Computed values

1. Ti4AlC2As [P-6m2]: r2SCAN length of lattice vector a 3.124 Å, c-axis lattice parameter 12.89 Å, ρ 4.837 g/cc, mean distance to the closest neighbouring atom 2.289 Å, shortest Ti–neighbor distance in the first coordination shell 2.130 Å, longest Ti bond length in the first coordination shell 2.140 Å
2. GaAlAsSb [Pmm2], -1% biaxial strain in the (001) plane: PBE length of lattice vector a 4.188 Å, cell length b 4.195 Å, c-axis lattice parameter 6.033 Å, ρ 4.596 g/cc, mean distance to the closest neighbouring atom 2.549 Å, shortest Al–neighbor distance in the first coordination shell 2.511 Å
3. Al4PAs3 [Cm], -0.75% biaxial strain in the (001) plane: PBEsol length of lattice vector a 14.64 Å, cell length b 3.942 Å, c-axis lattice parameter 6.893 Å, ρ 3.420 g/cc, mean distance to the closest neighbouring atom 2.410 Å, shortest As–neighbor distance in the first coordination shell 2.432 Å
4. IrO2 (iridium oxide) [P42/mnm], uniaxial strain ε = -1% along [110]: r2SCAN length of lattice vector a 4.465 Å, c-axis lattice parameter 3.172 Å, ρ 11.78 g/cc, mean distance to the closest neighbouring atom 1.952 Å, shortest Ir–neighbor distance in the first coordination shell 1.943 Å, longest Ir bond length in the first coordination shell 1.996 Å; vs experiment: unstrained IrO2 (P42/mnm): density 11.7 g/cm³; unstrained IrO2 (rutile, P42/mnm): a = 4.499, c = 3.146 Å
5. MgSnS2 [P4mm], at 1 GPa: rev-vdW-DF2 length of lattice vector a 4.884 Å, c-axis lattice parameter 3.927 Å, ρ 3.672 g/cc, mean distance to the closest neighbouring atom 2.545 Å, average distance from the Mg site to its 4 nearest neighbors 2.462 Å
6. C15 CaPd2, at 3 GPa: PBE length of lattice vector a 7.664 Å, ρ 7.464 g/cc, mean distance to the closest neighbouring atom 2.866 Å, shortest Ca–neighbor distance in the first coordination shell 3.177 Å, longest Ca bond length in the first coordination shell 3.319 Å, volume strain εV -2.938 %; vs experiment: CaPd2 (C15, Fd-3m) at ambient pressure: a = 7.652 Å
7. InAl2Sb3 [P3m1]: PBEsol length of lattice vector a 4.446 Å, c-axis lattice parameter 10.87 Å, ρ 4.766 g/cc, mean distance to the closest neighbouring atom 2.690 Å
8. VZn3 [Pm-3m]: PBE length of lattice vector a 3.818 Å, ρ 7.373 g/cc, mean distance to the closest neighbouring atom 2.700 Å; vs experiment: a = 3.848 Å (diffraction)